We ran rev-vdW-DF2 on HfTe2 [P-3m1] (+1% biaxial strain in the (0001) plane) and found that its lowest optical phonon at the zone centre (negative if imaginary) is 88.32 cm⁻¹. We ran PBEsol on TiSi2O6 [C2] (-0.5% biaxial strain in the (100) plane) (remark: without LO-TO splitting) and found that its highest zone-center phonon frequency is 1088 cm-1. We ran MACE-MPA-0 (machine-learned potential) on Co1 Ni1 Ru1 Si6 [P3m1, trigonal] (-1.5% (0001) biaxial strain) and found that its energy relative to the unstrained cell is 3.677 meV/atom and its mean in-plane stress, positive in tension is -2.845 GPa. We ran LDA on layered Cs3Sb2I9 (+0.8% (0001) biaxial strain) and found that its calculated smallest direct gap is 1.506 eV. We ran r2SCAN on Co1 Ru1 Si4 [P4/mmm, tetragonal] and found that its volume is 13.6 Å³/atom. In experiments on InSb (F-43m), the volume is 33.85 Å³/atom (diffraction). When wurtzite InSb [P63mc] is calculated with MACE-MPA-0 (machine-learned potential), the volume is 36.1 Å³/atom. We ran PBEsol on ordered AlP0.25As0.5Sb0.25 [Pmm2, orthorhombic] (+1.6% uniaxial deformation along [100]) and found that its energy relative to the unstrained cell is 1.816 meV/atom and its uniaxial stress, positive in tension is 1.552 GPa. We ran r2SCAN on Br1 Cl2 Cs1 Pb1 [P4/mmm, tetragonal] (+0.75% uniaxial deformation along [001]) and found that its hole mass (harmonic mean over directions) is 0.190 m_e. We ran PBE on Fe2 Pd1 [Fmmm, orthorhombic] (keeping the MnFe2 lattice) and found that its density of states within about 0.2 eV of the Fermi level is 0.958 states/eV per atom, its mean Fermi velocity is 3.796 10⁵ m/s, its spin polarisation near the Fermi level is 3.24 % and its largest spin moment on one atom is 2.375 μB. We ran PBEsol on brunogeierite (GeFe2O4) (ferromagnetic) and found that its formation energy is -1.33 eV/atom. When Al3 Ga2 In1 P6 [Pm, monoclinic] is calculated with PBEsol, the hole mass (harmonic mean over directions) is 0.297 m_e, the shear modulus (Hill average) is 44.70 GPa, the Young's modulus (Hill average) is 113.5 GPa, the Poisson's ratio (Hill average) is 0.270 and the Vickers hardness (empirical estimate) is 6.750 GPa. We ran PBEsol on O6 Pb1 Sr1 Ti2 [P4/mmm, tetragonal] (+1.5% (001) biaxial strain) and found that its calculated smallest direct gap is 1.932 eV. We ran PBEsol on Ag1 Co3 [Pmmm, orthorhombic] (remark: without LO-TO splitting) and found that its highest zone-center phonon frequency is 268 cm-1. When Ge1 N3 O2 Y3 [Fmm2, orthorhombic] (+0.75% (001) biaxial strain) is calculated with r2SCAN, the lattice constant a is 9.191 Å, the lattice constant b is 11.17 Å, the lattice constant c is 8.925 Å, the density is 5.994 g/cm³, the mean distance to the nearest neighbour is 2.055 Å and the shortest distance from Y to its first shell of neighbours is 2.224 Å. We ran PBEsol on Lu2InGaO6 [P-3m1] and found that its density is 7.799 g/cm³, its mean distance to the nearest neighbour is 2.139 Å, its lattice constant a is 3.501 Å, its lattice constant c is 12.65 Å and its mean distance from the Lu site to its 5 nearest neighbours is 2.104 Å. We ran r2SCAN+D3(BJ) on a two-dimensional structure of Ge1 Hg1 Te2 (remark: doubtful) and found that its work function is 5.16 eV. When As1 B3 Bi1 Sb1 [P3m1, trigonal] is calculated with PET-OMat-S (machine-learned potential), the volume is 17.8 Å³/atom. We ran LDA on Al1 Ga1 O3 [R3c, rhombohedral] (+1% biaxial (0001) strain at constant perpendicular cell length) (remark: doubtful) and found that its energy relative to the unstrained cell is 3.137 meV/atom. In the lab, Ga2Se3 (Cc) shows a volume of 24.56 Å³/atom (diffraction). We ran PBE on monoclinic Ga2Se3 and found that its volume is 26.2 Å³/atom. When TaWGe4 [Cmmm] is calculated with PET-OMAD-S (machine-learned potential) (remark: without LO-TO splitting), the highest zone-center phonon frequency is 234 cm-1. When O6 Pb2 Sb1 Ta1 [Pmm2, orthorhombic] is calculated with vdW-DF-cx, the volume is 16.1 Å³/atom. We ran HSE06@PBE on Ca1 O6 Pb1 Zr2 [Amm2, orthorhombic] (under an applied pressure of 16 GPa) and found that its calculated smallest direct gap is 4.040 eV. In experiments on unstrained LiBiO3 (Pccn), the optical gap is 1.8 eV (diffuse reflectance). We ran PBE0@PBE on LiBiO3 [R3c] (on the lattice of LiNbO3) and found that its calculated smallest direct gap is 2.977 eV. When ordered In0.2Ga0.4Al0.4Sb [R3m, rhombohedral] (+1% (0001) biaxial strain) is calculated with PBE, the lattice constant a is 4.502 Å, the lattice constant c is 54.40 Å, the density is 4.784 g/cm³, the mean distance to the nearest neighbour is 2.713 Å, the shortest distance from Al to its first shell of neighbours is 2.689 Å and the longest distance from Al to its first shell of neighbours is 2.736 Å. When Hf1 O2 (amorphous) is measured, the band gap is 5.7 eV (electron energy loss spectroscopy). We ran PBEsol on Hf1 O2 [Pbcn, orthorhombic] and found that its calculated band gap is 4.68 eV. Experiment gives unstrained Bi1 Cr1 O3 (C2/c) an ordered moment of 2.55 μB (for Cr, by neutron diffraction). We ran PBEsol on Bi1 Cr1 O3 [R32, rhombohedral] (uniaxial strain ∥ [0001]: -3%, transverse dimensions constant) and found that its largest spin moment on one atom is 2.348 μB, its energy relative to the unstrained cell is 5.151 meV/atom and its uniaxial stress, positive in tension is -4.290 GPa. When Ge1 O4 Ti1 [P-3m1, trigonal] (P-3m1 atomic arrangement with 25% mixed pairs) is calculated with SevenNet-0 (machine-learned potential), the energy relative to the P-6m2 order is 41.69 meV/atom. When ZrS3 [P21/m] (on the lattice of TiS3) is calculated with PBE+D3(BJ), the mean distance to the nearest neighbour is 2.315 Å and the mean distance from the Zr site to its 8 nearest neighbours is 2.562 Å. We ran GW (G0W0 from PBE) on F6 Li2 Nb1 V1 [R3, rhombohedral] (remark: doubtful: the step to a band edge, which was taken from another method's bands, may not hold here) and found that its calculated band gap is 0.78 eV. We ran PBEsol on BaSrTi2O6 [P4/mmm] (+1% uniaxial strain along [001]) (remark: doubtful) and found that its hole mass (harmonic mean over directions) is 1.141 m_e. As measured, B1 Be2 F2 K1 O3 (R32) has an optical gap of 8.43 eV (UV absorption edge). When B1 Be2 F2 K1 O3 [R32, rhombohedral] (initial space group R32) is calculated with LDA, the calculated band gap is 5.95 eV. When Sr3Nb2TiO9 [P-3m1] (+1.5% uniaxial strain along [0001]) is calculated with MACE-MPA-0 (machine-learned potential), the energy relative to the unstrained cell is 1.674 meV/atom and the uniaxial stress, positive in tension is 2.726 GPa.